First-principles data

Ni3Co (I4/mmm), +2% uniaxial strain along [001] | LDA | density of states within about 0.2 eV of the Fermi energy: 1.291 states/eV per atom | average Fermi velocity: 2.552 10⁵ m/s | spin polarisation near the Fermi level: -72.60 % | largest on-site spin moment: 1.634 μB; vs observed: unstrained Ni3Co (alloy, Fm-3m): ordered moment 1.9 μB (for Co, neutron diffuse scattering)
Ni2PI (Cm), +1.2% biaxial strain in the (001) plane | PBE+SOC | density of states within about 0.2 eV of the Fermi energy: 0.688 states/eV per atom
hcp Rh (P63/mmc) | r²SCAN | density of states within about 0.2 eV of the Fermi energy: 1.639 states/eV per atom | average Fermi velocity: 3.888 10⁵ m/s
ZnRe2 (I4/mmm), on the lattice of Re2Al | SCAN | density of states within about 0.2 eV of the Fermi energy: 0.467 states/eV per atom | average Fermi velocity: 4.885 10⁵ m/s
ordered Ni3Ge0.5Si0.5 (P4/mmm), -1% biaxial strain in the (001) plane | GGA-PBEsol (remark: doubtful) | density of states within about 0.2 eV of the Fermi energy: 0.456 states/eV per atom
L12 TiCo3 (Pm-3m) | LDA | density of states within about 0.2 eV of the Fermi energy: 1.382 states/eV per atom | average Fermi velocity: 2.339 10⁵ m/s | largest on-site spin moment: 0.000 μB
Ti3NbSi4 (Pmmm) | SCAN | density of states within about 0.2 eV of the Fermi energy: 0.544 states/eV per atom
boron phosphide (P6_3/mmc) | GGA-PBE | density of states within about 0.2 eV of the Fermi energy: 0.263 states/eV per atom | average Fermi velocity: 10.44 10⁵ m/s
L12 Ni3Pt | r²SCAN | density of states within about 0.2 eV of the Fermi energy: 1.242 states/eV per atom | average Fermi velocity: 2.932 10⁵ m/s | spin polarisation near the Fermi level: -75.35 % | largest on-site spin moment: 0.853 μB
PbSiCO (P3m1) | LAK | density of states within about 0.2 eV of the Fermi energy: 0.363 states/eV per atom
CuNi2 (I4/mmm) | GGA-PBE | density of states within about 0.2 eV of the Fermi energy: 1.351 states/eV per atom | average Fermi velocity: 2.333 10⁵ m/s | spin polarisation near the Fermi level: -70.55 % | largest on-site spin moment: 0.512 μB
HfWS3Te (P3m1), at 1 GPa | PBE+D3(BJ) | density of states within about 0.2 eV of the Fermi energy: 0.387 states/eV per atom
NiFePBr, sheet, -0.8% uniaxial strain in its plane, at right angles to a shortest lattice vector | GGA-PBEsol | density of states within about 0.2 eV of the Fermi energy: 0.626 states/eV per atom | strain-induced change in total energy: 0.366 meV per atom | uniaxial membrane stress (negative in compression): -0.520 N/m
TiZrSe2Te2, 2D sheet | GGA-PBEsol (remark: doubtful) | density of states within about 0.2 eV of the Fermi energy: 0.293 states/eV per atom
NiCoSi4 (P4/mmm), +2% uniaxial strain along [001], other dimensions held | GGA-PBE | density of states within about 0.2 eV of the Fermi energy: 0.217 states/eV per atom | strain-induced change in total energy: 3.062 meV per atom | σ (uniaxial, tension positive): 4.089 GPa
zirconium nitride (Fm-3m), on the lattice of NbN | revPBE | density of states within about 0.2 eV of the Fermi energy: 0.300 states/eV per atom | average Fermi velocity: 10.97 10⁵ m/s